First-principles data

According to r²SCAN+rVV10, CoSnCl$_{5}$F (P1, no. 1) has a calculated band gap of 1.57 eV.
According to DFT (r2SCAN), HfZrCO (P4/mmm) (remark: without LO-TO splitting) has a highest optical phonon frequency at Γ of 543 1/cm.
At the DFT (r2SCAN) level, tetragonal BaPdGeSi2 (I4mm) (remark: without LO-TO splitting) shows a highest optical phonon frequency at Γ of 304 1/cm.
According to rVV10, PbHgS$_{2}$ (Amm2, no. 38) has an average volume per atom of 25.7 Å³/atom.
According to SevenNet-0 (machine-learned potential), RuRh$_{3}$Sn$_{8}$ (P422, no. 89) has a heat of formation of -0.38 eV/atom.
At the hybrid DFT (HSE06) level, PtRhB$_{2}$ (I$\bar{4}$m2, no. 119) (external pressure of 3 GPa) shows an average volume per atom of 13.1 Å³/atom.
At the DFT (LDA) level, Mo$_{4}$Cu$_{3}$Pt (Fmm2, no. 42) shows a density of electronic states g(E) within roughly 0.2 eV on either side of the Fermi level of 0.711 states/eV per atom.
At the rVV10 level, TeOH$_{2}$ (Pca2$_{1}$, no. 29) (remark: without LO-TO splitting) shows a highest optical phonon frequency at Γ of 1794 1/cm.
According to r²SCAN+D3(BJ), ZrNb$_{2}$TaS$_{8}$ (P3m1, no. 156) (remark: without LO-TO splitting) has a highest optical phonon frequency at Γ of 399 1/cm.
According to MEAM (force field), L12 PtNi$_{3}$ (Pm$\bar{3}$m, no. 221) (+2% biaxial strain parallel to (110), zero out-of-plane strain) has a total energy per atom referenced to zero strain of 13.40 meV/atom and a direction-averaged in-plane stress σ$_{ip}$ (positive for tension) of 8.509 GPa.
According to optB88-vdW, zinc blende manganese monotelluride (in the MgTe lattice) (remark: without LO-TO splitting) has a highest optical phonon frequency at Γ of 159 1/cm. When MnTe (F-43m) is measured, the highest zone-centre phonon is 190 cm⁻¹ (film, 17 K, Raman scattering).
According to MACE-MPA-0 (machine-learned potential), ordered ScSb$_{0.2}$P$_{0.8}$ (Immm, no. 71) has a heat of formation of -1.33 eV/atom.